Simulation summary

In experiments on Si3N4 (amorphous), the electron mass is 0.5 m_e (film, approximate value). DFT-PBE predicts that willemite-II Si3N4 [I-43d] (-1.5% uniaxial strain along [001]) (remark: doubtful) has an electron effective mass of 0.61 m_e.
PW91 predicts that cubic CoSbS [P213] has an electron effective mass of 6.51 m_e.
DFT-PBEsol predicts that SnGeSi4N8 [Pm] has an electron effective mass of 0.42 m_e.
As measured, Ga2O3 (alpha (corundum, rhombohedral), R-3c) has an electron mass of 0.316 m_e (film, along c, infrared ellipsometry). AM05 gives alpha-Ga2O3 an electron effective mass of 0.23 m_e.
DFT-PBEsol gives W2MoO9 [P-3m1] (+0.8% uniaxial strain along [0001]) (remark: doubtful: the gap is so narrow that the bands may be inverted) an electron effective mass of 0.22 m_e.
DFT-PBEsol predicts that tetragonal Sr3HfZrO7 [I4mm] has an electron effective mass of 0.52 m_e.
DFT-PBE gives cubic CsRbPtCl6 [F-43m] (at 4 GPa) an electron effective mass of 0.62 m_e.
DFT-PBEsol predicts that trigonal HfSi3O8 [P3m1] (on the lattice of GeSi3O8) has an electron effective mass of 0.67 m_e.
AM05 gives a two-dimensional crystal of NaSbBr4 an electron effective mass of 0.52 m_e.
DFT-PBE gives cubic CsNaSe [F-43m] an electron effective mass of 0.30 m_e.
PBEsol+D3(BJ) predicts that a two-dimensional crystal of CdZnF4 has an electron effective mass of 0.57 m_e.
BLYP gives cubic YF3 [Pm-3m] an electron effective mass of 0.56 m_e.
Experimentally, unstrained SiC (zincblende, F-43m) has an electron mass of 0.31 m_e. WC gives 3C-SiC (+1.5% uniaxial strain along [110]) (remark: doubtful: the result may have an error that comes from the set-up or the analysis) an electron effective mass of 0.30 m_e.
WC gives Ruddlesden-Popper Sr2TiO4 [I4/mmm] (remark: doubtful) an electron effective mass of 0.58 m_e.
r2SCAN+D3(BJ) gives hexagonal SbI3 [P63] an electron effective mass of 0.49 m_e.
MS2 predicts that orthorhombic BaSrHf2O6 [Imm2] (+1.12% shear strain between [100] and [010]) has an electron effective mass of 0.58 m_e.